compound; symmetry; system; method; remark; theoretical Eg [eV]; experiment
21R-CSi; -; +3.6% uniaxial strain parallel to [1-100]; r2SCAN+rVV10; -; 1.91; unstrained CSi (21R, R3m): band gap 2.86 eV (4.2 K, indirect, exciton gap (exciton binding energy not added))
orthorhombic Al3Cl4O4V; Fmm2; -; HSE06+D3(BJ); -; 3.31; -
monoclinic GeO8Si2Sn; C2/m; -; r2SCAN50; -; 8.47; -
monoclinic AlAs2GaIn2Sb2; Pm; -; r2SCAN+D4; -; 0.31; -
Ruddlesden-Popper Ba2SnO4; I4/mmm; +4.5% uniaxial strain along [100]; DD-r2SCANH; -; 5.12; -
orthorhombic AsGa4PSb2; Pmm2; +1.5% uniaxial deformation along [010], cell otherwise fixed; vdW-DF3-opt2; -; 0.00; -
tetragonal Li3O4Ta; I-42m; -; DSH; -; 8.98; Li3O4Ta (alloy, Fm-3m): band gap 4.65 eV
orthorhombic Cd3Mg2Se2Te3; Imm2; 4 GPa; HSE06 hybrid DFT; -; 2.15; -
monoclinic ordered InP0.8Sb0.2; Cm; +3% uniaxial strain parallel to [100]; HSE06 hybrid DFT; -; 0.54; -
rhombohedral AlFe4Si2V; R-3m; (10-10)-plane biaxial strain: -0.75%; HISS; -; 1.72; -
orthorhombic CsCuMgSe2; Cmme; -; DD-RSH-CAM; -; 4.39; -
tetragonal GaGeW4; P4/mmm; -; rSCAN; -; 0.00; -
orthorhombic Pb2S3Zn; Immm; -; rVV10+SOC; doubtful: the gap is so narrow that the bands may be crossed or inverted; 0.07; -
tetragonal PPd5Zn; P4/mmm; -; r2SCAN+D3(BJ)-ATM; -; 0.00; -
NaNCO; R3m; -; PBE0; -; 6.69; -
NiPt; P4/mmm; on the lattice of RuPt; HSEsol; -; 0.00; unstrained Pt0.5Ni0.5 (alloy, disordered fcc, Fm-3m): band gap 0 eV (a metal, no gap)